## Ba2AgO3 (Immm)
MACE-MPA-0 (machine-learned potential) results
formation energy: -1.94 eV per atom

## Na$_{2}$SnTeO$_{6}$ (R3, rhombohedral)
SevenNet-l3i5 (machine-learned potential) results
formation energy: -1.54 eV per atom

## BeCd4Se5 (I-4)
PET-OMat-S+D3(BJ) (machine-learned potential) results
formation energy: -0.58 eV per atom

## NbNiCu$_{2}$ (P4mm, tetragonal)
MACE-MPA-0 (machine-learned potential) results
remark: doubtful: it relaxed to a cell whose proportions differ from the given one's by over 8%
formation energy: -0.02 eV per atom

## TaWGeSi$_{3}$ (P4mm, tetragonal)
r2SCAN-L results
remark: doubtful: it includes the strain energy of another functional's geometry
formation energy: -0.14 eV per atom

## Cd$_{2}$SnSiP$_{4}$ (I-42m, tetragonal)
r2SCAN meta-GGA results
formation energy: -0.18 eV per atom

## K$_{3}$RbTl$_{4}$S$_{4}$ (P3m1, trigonal)
BEEF-vdW results
formation energy: -0.78 eV per atom

## Sr$_{4}$As$_{2}$ClBr (P2/m, monoclinic)
r2SCAN+D4 results
remark: doubtful: it includes the strain energy of another functional's geometry
formation energy: -1.94 eV per atom

## Al$_{5}$B$_{2}$P$_{2}$As$_{5}$ (R3m, rhombohedral)
DFT-LDA results
remark: doubtful: it includes the strain energy of another functional's geometry
formation energy: -0.19 eV per atom

## NaAu$_{2}$AlF$_{6}$ (R-3, rhombohedral)
MS-B86bl results
formation energy: -1.83 eV per atom

## IrGe (Pnma)
DFT-LDA results
remark: doubtful: it includes the strain energy of another functional's geometry
formation energy: -0.26 eV per atom
lab value: formation enthalpy -66.2 kJ/mol, or -0.343 eV per atom (by direct synthesis calorimetry)

## ordered Sn$_{0.5}$Si$_{0.5}$O$_{2}$ (P222$_{1}$, orthorhombic)
GGA-PBEsol results
formation energy: -2.06 eV per atom

## TaGa$_{2}$Al (I-4m2, tetragonal)
SCAN+rVV10 results
formation energy: -0.32 eV per atom

## CdInGaTe$_{4}$ (I-4, tetragonal)
PET-OMat-S (machine-learned potential) results
formation energy: -0.39 eV per atom

## Pt$_{3}$ZnGa$_{2}$ (P4/mmm, tetragonal)
GGA-PBEsol results
formation energy: -0.53 eV per atom

## Li2Al2SeS3 (C2)
PET-OMat-S (machine-learned potential) results
formation energy: -1.24 eV per atom

## Ta$_{2}$CuCS$_{2}$ (P3m1, trigonal)
r2SCAN meta-GGA results
formation energy: -0.85 eV per atom

## ordered Ta$_{0.5}$Nb$_{0.5}$Au$_{4}$ (Cmmm, orthorhombic)
SevenNet-0 (machine-learned potential) results
remark: doubtful: it relaxed to a cell whose proportions differ from the given one's by over 8%
formation energy: -0.09 eV per atom

## PtNi$_{5}$ (P4/mmm, tetragonal)
GGA-PBEsol results
formation energy: 0.01 eV per atom

## Al$_{6}$GaP$_{3}$As$_{4}$ (R3m, rhombohedral)
optB88-vdW results
remark: doubtful: it includes the strain energy of another functional's geometry
formation energy: -0.62 eV per atom

## Cs$_{2}$NaIrCl$_{6}$ (Fm-3m, cubic)
MACE-MPA-0+D3(BJ) (machine-learned potential) results
formation energy: -1.60 eV per atom

## Sn2PtS6 (P-31m)
GGA-PBEsol results
remark: doubtful: it includes the strain energy of another functional's geometry
formation energy: -0.47 eV per atom

## RbLiS (P4/nmm)
DFT-LDA results
remark: doubtful: it includes the strain energy of another functional's geometry
formation energy: -1.33 eV per atom

## InSbTe$_{2}$Se (P2$_{1}$/m, monoclinic)
r2SCAN+D3(BJ) results
formation energy: -0.19 eV per atom

## Ru2CuAl (P4/mmm)
WC results
remark: doubtful: it includes the strain energy of another functional's geometry
formation energy: -0.10 eV per atom

## SnHg$_{2}$ZnTe$_{4}$ (P3m1, trigonal)
PET-OMat-S+D3(BJ) (machine-learned potential) results
formation energy: -0.12 eV per atom

## Sc$_{4}$MoAl$_{3}$ (I4/mmm, tetragonal)
GGA-PBEsol results
formation energy: -0.37 eV per atom

## Cs2Ga2BiAsO (Cm)
GGA-PBEsol results
formation energy: -0.75 eV per atom

## Ca$_{2}$PN$_{3}$ (Cmc2$_{1}$, orthorhombic)
GGA-PBEsol results
formation energy: -1.19 eV per atom

## TiIr4Pt (F-43m)
HSE06 hybrid DFT results
remark: doubtful: it includes the strain energy of another functional's geometry
formation energy: -0.01 eV per atom

## Cd$_{5}$ZnS$_{4}$Se$_{2}$ (Pmm2, orthorhombic)
DFT-LDA results
formation energy: -0.65 eV per atom

## CsRb3AuBr3 (Amm2)
optB86b-vdW results
remark: doubtful: it includes the strain energy of another functional's geometry
formation energy: -1.57 eV per atom